1. MgIr7 (No. 225): r²SCAN ΔE_f -0.15 eV/atom
2. cubic Nb3Sn: PBEsol ΔE_f -0.21 eV/atom [expt.: NbSn0.3333 (alloy, Pm-3n): formation enthalpy = -21.59 kJ/mol (298 K, Knudsen effusion mass spectrometry at high temperature)]
3. AlB2-type CrB2: r²SCAN ΔE_f -0.35 eV/atom [expt.: formation enthalpy = -119.4 kJ/mol (298 K, solute-solvent drop calorimetry)]
4. WSCl4 (I4): r2SCAN+rVV10 ΔE_f -1.00 eV/atom
5. LiClO2 (No. 12): r2SCAN+rVV10 ΔE_f -0.81 eV/atom
6. Ge2N3H (No. 36): r2SCAN+rVV10 ΔE_f -0.26 eV/atom
7. KNb2B2O2 (No. 166): r²SCAN ΔE_f -1.63 eV/atom
8. LuOCl (No. 166): rev-vdW-DF2 ΔE_f -3.23 eV/atom [expt.: formation enthalpy = -987.3 kJ/mol, or -3.411 eV/atom (solution calorimetry in 1.000 N HCl)]
9. Ca2C6P (P-3m1): r2SCAN+rVV10 ΔE_f -0.46 eV/atom
10. Li2Pt2CuZn (P-6m2): PBEsol ΔE_f -0.41 eV/atom
11. Li2MgSi (No. 187): r²SCAN ΔE_f -0.25 eV/atom
12. La3Th (No. 221): r2SCAN+rVV10 ΔE_f 0.05 eV/atom
13. MgTe (Fm-3m): r2SCAN+rVV10 ΔE_f -0.99 eV/atom [expt.: MgTe (phase not stated): formation enthalpy = -50 kcal/mol (298 K)]
14. LaScS2 (No. 166): r²SCAN ΔE_f -2.23 eV/atom
15. Zr6RuTe2 (No. 189): r2SCAN+rVV10 ΔE_f -0.68 eV/atom
16. Sc2Ti3CN4 (No. 166): r²SCAN ΔE_f -1.86 eV/atom